We ran PBE on SnSi7C8 [P3m1] (+6.75% shear strain between [11-20] and [0001]) and found that its hole mass (harmonic mean over directions) is 0.637 m_e, its energy relative to the unstrained cell is 20.93 meV/atom and its shear stress is 8.822 GPa. When La₂MnFeO₆ [P4/mmm, #123] (external pressure of 5 GPa) is calculated with HSE06 (remark: doubtful), the magnetic moment is 0.87 μB per atom. When nickel phosphorus trisulfide [C2/m, #12] (+1% equibiaxial strain in (001)) is calculated with HSE06, the calculated smallest direct gap is 2.942 eV and the largest spin moment on one atom is 1.475 μB. In experiments on unstrained NiPS3 (C2/m), the ordered moment is 1.05 μB (for Ni, by neutron diffraction). In experiments on unstrained NiPS3 (monoclinic, C2/m), the optical gap is 1.6 eV. We ran LDA on SnGe₃Te₄ [Pm, #6] (+1% equibiaxial strain in (001)) and found that its volume is 27.7 Å³ per atom. We ran PBE0 on spinel Y₂CdS₄ [Fd3̄m, #227] (-1.5% equibiaxial strain in (001)) and found that its calculated band gap is 2.82 eV. We ran LDA on CsKMgSe2 [P-4m2] (at 3 GPa) and found that its volume is 29.6 Å³ per atom. When iron platinum [R3̄m, #166] is calculated with EAM (force field), the energy relative to the CsCl type structure is 50.80 meV/atom. When HfZrGe2O8 [I-4m2] is calculated with SCAN, the calculated band gap is 4.95 eV. We ran PBE on fluorite hafnia and found that its volume is 10.9 Å³ per atom. Experimentally, it has a volume of 11.15 Å³/atom (diffraction). We ran PBEsol on MgCd2ZnO4 [Pm] (+1.6% biaxial strain in the (100) plane, other dimensions held) and found that its electron effective mass is 0.13 electron masses. We ran PBE on In3GaAs4 [P-43m] and found that its Vickers hardness (empirical estimate) is 4.218 GPa, its longitudinal speed of sound in a polycrystal is 4.091 km/s, its transverse speed of sound in a polycrystal is 2.301 km/s and its elastic Debye temperature is 250.8 K. We ran optB88-vdW on lithium thioindate [R3m, #160] and found that its hole mass (harmonic mean over directions) is 0.769 m_e. We ran PET-OMat-S (machine-learned potential) on B₂NP [P3m1, #156] and found that its bulk modulus is 210 GPa. When PbSnZr₂O₆ [P4/mmm, #123] is calculated with PBEsol (remark: doubtful), the hole mass (harmonic mean over directions) is 0.422 m_e. When InAlO₃ [Cm, #8] is calculated with PBE0@PBE, the calculated smallest direct gap is 3.984 eV. When Sr2MnO4 [I4/mmm] is calculated with PBE, the density is 5.268 g/cm³, the mean distance to the nearest neighbour is 2.102 Å, the lattice constant a is 3.843 Å, the lattice constant c is 12.56 Å and the mean distance from the Mn site to its 6 nearest neighbours is 1.932 Å. In the lab, Sr2MnO4 (I4/mmm) shows a = 3.787, c = 12.496 Å (diffraction). When ScAl3O6 [P-3m1] (at 12 GPa) is calculated with PBE, the change in volume is -5.196 %. When InGa₅As₂N₈ [P4̄2m, #111] is calculated with PBEsol (remark: without LO-TO splitting), the highest zone-center phonon is 612 cm⁻¹. When ThFe₂ [Fd3̄m, #227] (in the ThOs₂ lattice) is calculated with PBEsol, the bulk modulus is 63 GPa. When HfTi₂SiO₈ [C2/m, #12] is calculated with SevenNet-0+D3(BJ) (machine-learned potential) (remark: without LO-TO splitting), the highest zone-center phonon is 808 cm⁻¹. We ran PBE on cubic strontium hafnate [Pm3̄m, #221] and found that its shear modulus (Hill average) is 99.89 GPa, its Young's modulus (Hill average) is 248.9 GPa, its elastic constant C11 is 341.1 GPa, its elastic constant C12 is 74.45 GPa and its elastic constant C44 is 82.23 GPa. Experiment gives SrHfO3 (orthorhombic perovskite, Pnma) a shear modulus of 87.9 GPa (ceramic, 298 K, 91% dense, ultrasonic pulse-echo) and a Young's modulus of 220 GPa (ceramic, 298 K, 91% dense, ultrasonic pulse-echo). When VHfCN [P4/mmm] (-1% biaxial strain in the (001) plane) is calculated with PBE (remark: doubtful), the magnetic moment is 0.05 μB per atom. We ran PW91 on Hf₂ZrO₆ [P3̄m1, #164] and found that its electron effective mass is 1.03 electron masses. We ran r2SCAN on PbSn₄Se₅ [I4/mmm, #139] and found that its formation energy is -0.46 eV per atom.